Simulation summary

Within BLYP, cubic RbBiO$_{3}$ (with the lattice vectors of CsBiO$_{3}$) is found to have a lowest optical phonon at the zone centre (negative if imaginary) of 70.77 cm⁻¹.
Within PBE, ordered VTa$_{0.5}$Nb$_{0.5}$O$_{4}$ (C2/m, no. 12) is found to have a volume of 11.2 Å³/atom.
AuGa3 (Amm2) (+1.5% biaxial strain in the (001) plane) was studied in PBEsol, where its longest distance from Ga to its first shell of neighbours equals 3.114 Å and its strain normal to the (001) plane equals -1.703 %.
YScIn2N4 (Imma) (Imma order with 62% unlike pairs) was studied in AM05, where its calculated band gap equals 0.25 eV.
wurtzite gallium(III) antimonide (P6$_{3}$mc, no. 186) ((10$\bar{1}$0) biaxial strain, ε = +2%) was studied in PBEsol+D3(BJ), where its energy relative to the unstrained cell equals 7.568 meV/atom and its mean in-plane stress, positive in tension equals 2.206 GPa.
BaPbSn2O6 (Amm2) (+1.6% biaxial strain in the (001) plane) was studied in HSE06@PBE, where its calculated smallest direct gap equals 2.581 eV.
Within LAK, Nb5As6 (P63/mcm) (remark: doubtful: it includes the strain energy of another functional's geometry) is found to have an energy of formation of -0.38 eV/atom.
Within PET-OMat-S (machine-learned potential), MnFe6Pt (P4/mmm) (+0.5% uniaxial strain along [110]) is found to have a volume of 12.3 Å³/atom.
WHfCN (P4/mmm) was studied in PBEsol, where its density of states within about 0.2 eV of the Fermi level equals 0.492 states/eV per atom and its mean Fermi velocity equals 6.471 10⁵ m/s.
Within r2SCAN+rVV10, ordered HfS$_{0.25}$Se$_{1.25}$Te$_{0.5}$ (Pm, no. 6) (with the lattice vectors of Mo$_{4}$SSe$_{5}$Te$_{2}$) is found to have a density of states within about 0.4 eV of the Fermi level of 0.510 states/eV per atom.
Within SevenNet-0 (machine-learned potential), tetragonal BaTiO3 (P4mm) is found to have a volume of 13.6 Å³/atom. In the lab, BaTiO3 (P4mm) shows a volume of 12.86 Å³/atom (diffraction).
Within r2SCAN, InGa$_{2}$AsSb$_{2}$ (I$\bar{4}$m2, no. 119) (uniaxial strain ε = -0.5% along [100]) is found to have a volume of 28.7 Å³/atom.